DFT results

* PbSi6C7 (R3m): MACE-MPA-0 (machine-learned potential) ΔEf 0.1 eV per atom
* SnCu2Ni (P-6m2): PBEsol ΔEf 0.3 eV per atom; vs experimental value: SnCu2Ni (alloy, Fm-3m): formation enthalpy -56.39 kJ/mol (298 K, tin solution drop calorimetry)
* tin carbide (SnC) (P6_3mc), starting from P63mc structure 1: LDA (remark: doubtful: it includes the strain energy of another functional's geometry) ΔEf 0.8 eV per atom
* Mn2Pb2Si2O9 (C222_1): PBE+U ΔEf -2.3 eV per atom
* ordered Ba0.5Sr0.5TiO3 (Amm2): r2SCAN ΔEf -3.4 eV per atom
* LiMgP (Pnma): PBEsol (remark: doubtful: it includes the strain energy of another functional's geometry) ΔEf -0.7 eV per atom
* Hf3Si3N8 (P-6): PBEsol (remark: doubtful) ΔEf -1.2 eV per atom
* Ti2TaCu6Pt3 (Pmm2): LDA ΔEf -0.2 eV per atom